Computed values

Compound  Symmetry  System  measured  Theory  Calculated smallest direct gap [eV]
Se2 W1  No. 187  at 2 GPa  Se2 W1 (P63/mmc) at ambient pressure: smallest direct gap = 1.62 eV (spectroscopic ellipsometry)  DD-r2SCANH  2.222